Simulation summary

At the PET-MAD-S 1.6 (machine-learned potential) level, MgHg4S2Se3 [Imm2] shows a bulk elastic modulus of 49 GPa. At the DFT-HSE06 level, LaZn3O4 [Pm-3n] shows a bulk elastic modulus of 139 GPa. At the EAM (force field) level, Fe2NiPd [P4/mmm] shows a bulk elastic modulus of 147 GPa. At the DFT-HSE06 level, NaLiV2S4 [P-3m1] (on the lattice of NaLiTa2S4) shows a bulk elastic modulus of 57 GPa. According to rVV10, Co3CuAl4 [P3m1] has a bulk elastic modulus of 120 GPa. At the DFT-PBEsol level, TaMo2 [Fd-3m] (on the lattice of TaV2) shows a bulk elastic modulus of 409 GPa. At the DFT (LDA) level, rock-salt HfC [Fm-3m] shows a bulk elastic modulus of 268 GPa. As measured, it has a bulk modulus of 241 GPa (298 K). At the MACE-MPA-0 (machine-learned potential) level, Li2O (dilithium oxide) [Fm-3m] shows a bulk elastic modulus of 84 GPa. Experimentally, Li2O (Fm-3m) has a bulk modulus of 82 GPa (300 K, from elastic constants by inelastic neutron scattering). According to SevenNet-l3i5+D3(BJ) (machine-learned potential), KCdCO3Cl [P-6m2] has a bulk elastic modulus of 48 GPa. According to PET-OMat-S (machine-learned potential), MnFe5Al4 [P4/mmm] has a bulk elastic modulus of 173 GPa. At the MACE-MPA-0 (machine-learned potential) level, CoPdGeSi3 [R3m] shows a bulk elastic modulus of 141 GPa. At the DFT-r2SCAN level, Hg3SnPb2As3Sb3 [Cm] shows a bulk elastic modulus of 41 GPa. At the DFT-r2SCAN level, Hf3W [Immm] (on the lattice of Ta3W) shows a bulk elastic modulus of 209 GPa. According to DFT (LDA), Sr2ZnO3 [P-3m1] (on the lattice of Ca2ZnO3) has a bulk elastic modulus of 239 GPa. At the DFT-PBEsol level, Ga2Al2PSb3 [C2] shows a bulk elastic modulus of 60 GPa. According to SevenNet-0 (machine-learned potential), VMnFeGa [P4_222] has a bulk elastic modulus of 179 GPa. According to SevenNet-l3i5 (machine-learned potential), BaSrTiS4 [I4mm] has a bulk elastic modulus of 55 GPa. According to DFT-PBEsol, Zr5Cd2C3 [R-3m] has a bulk elastic modulus of 126 GPa. At the DFT-PBEsol level, MnFe3Al4 [P4/mmm] shows a bulk elastic modulus of 178 GPa. According to DFT-r2SCAN, Cs3Cu2I [P4/mmm] has a bulk elastic modulus of 10 GPa. At the DFT-PBEsol level, CaAs [P-62m] shows a bulk elastic modulus of 50 GPa. According to r2SCAN+rVV10, Ba2CdZnO2S2 [P3m1] has a bulk elastic modulus of 62 GPa. According to MACE-MPA-0 (machine-learned potential), Ru4CoAl5 [P4/mmm] has a bulk elastic modulus of 189 GPa. At the MACE-MPA-0 (machine-learned potential) level, BaAu3Ga [I4mm] shows a bulk elastic modulus of 56 GPa.